{"compound": "ZrIrCuIn", "space_group": "F-43m", "method": "SCAN", "V/N [Å3/atom]": 16.6}
{"compound": "MgZnO2", "space_group": "R3m, rhombohedral", "system": "+1.2% biaxial strain in the (10-10) plane", "method": "DFT-PBEsol", "V/N [Å3/atom]": 12.0}
{"compound": "SiGe", "space_group": "P-6m2, hexagonal", "method": "DFT-PBEsol", "V/N [Å3/atom]": 21.2}
{"compound": "SnGePb4", "space_group": "P3m1, trigonal", "method": "DFT (LDA)", "V/N [Å3/atom]": 35.3}
{"compound": "NiSn", "space_group": "P6/mmm, hexagonal", "method": "vdW-DF2", "V/N [Å3/atom]": 19.7, "lab value": "NiSn (P63/mmc): volume = 18.18 Å³/atom (diffraction)"}
{"compound": "MoS3", "space_group": "Pbcn, orthorhombic", "method": "DFT-PBEsol", "V/N [Å3/atom]": 23.6}
{"compound": "TaNi2Al", "space_group": "Fm-3m, cubic", "method": "DFT-PBEsol", "V/N [Å3/atom]": 13.0}
{"compound": "CdHgZn2S4", "space_group": "Cm, monoclinic", "method": "Stillinger-Weber (force field)", "V/N [Å3/atom]": 22.3}
{"compound": "Sc2AlN3", "space_group": "P-3m1, trigonal", "system": "+0.8% biaxial strain in the (0001) plane", "method": "DFT-r2SCAN", "V/N [Å3/atom]": 10.5}
{"compound": "ZrCu2Ni2Ga", "space_group": "Imm2, orthorhombic", "method": "PET-OMat-S (machine-learned potential)", "V/N [Å3/atom]": 13.5}
{"compound": "Zn2Sn2PAs3", "space_group": "C2, monoclinic", "method": "DFT-HSE06", "V/N [Å3/atom]": 24.8}
{"compound": "BaCdIn3", "space_group": "I4mm", "method": "MS-B86bl", "V/N [Å3/atom]": 29.7}